At the mBEEF level, α-UCdO$_4$ shows a volume of 13 Å³/atom. When UCdO4 (Cmmm) is measured, the volume is 14.09 Å³/atom (diffraction).
According to PBEsol, A15 Nb3Sn [Pm-3n] (-1% biaxial strain in the (110) plane) has a volume of 18 Å³/atom. Experiment gives unstrained Nb3Sn (Pm-3n) a volume of 18.64 Å³/atom (diffraction).